| Formula | Space group | Case | measured | Method | Remark | Volume per atom [Å³/atom] |
|---|---|---|---|---|---|---|
| ilmenite-type magnesium metasilicate | - | - | volume = 8.75 Å³/atom (diffraction) | HSE06 | - | 8.7 |
| AlZnAgSc | F$\bar{4}$3m | - | - | PET-OMAD-S (machine-learned potential) | - | 16.5 |
| ZnCuAgSiTeSe$_{3}$ | P1 | - | - | PBEsol | - | 23.4 |
| BiSr$_{4}$Te$_{2}$Br | I4/mmm | - | - | r2SCAN+D4 | - | 37.1 |
| Sc2TiCu3 | Cmmm | - | - | HSE06 | doubtful | 16.6 |
| CrC | Fm-3m | - | - | SOGGA | - | 8.1 |
| SnLi$_{2}$STe$_{2}$ | P3m1 | - | - | HSE06 | - | 23.6 |
| ordered In$_{0.5}$Al$_{1.5}$PBi | Cmm2 | - | - | PBEsol | - | 26.8 |
| alpha′-InAg$_{3}$ | - | uniaxially strained by +1% along [111] | unstrained InAg3 (Pm-3m): volume = 17.79 Å³/atom (diffraction) | BEEF-vdW | doubtful: the k-mesh, or the interpolation on it, may be too coarse | 19.8 |
| zincblende indium monobismuthide | - | - | InBi (P4/nmm): volume = 29.88 Å³/atom (diffraction) | HISS | - | 37.5 |
| MgCdPt2In2 | P-4m2 | - | - | PBEsol | - | 21.1 |
| Zr3S2Se4 | P-3m1 | - | - | rVV10 | - | 25.0 |
| VS2 | R-3m | +1.6% biaxial strain in the (0001) plane | - | r2SCAN+D3(BJ) | - | 17.7 |
| AlPb$_{2}$Ir$_{3}$ | P4/mmm | - | - | r2SCAN+SOC | - | 17.2 |
| MgCaPH | R$\bar{3}$m | - | - | MACE-MPA-0 (machine-learned potential) | - | 18.6 |
| Heusler SnPd$_{2}$Y | - | - | volume = 18.81 Å³/atom (diffraction) | PBEsol | - | 18.7 |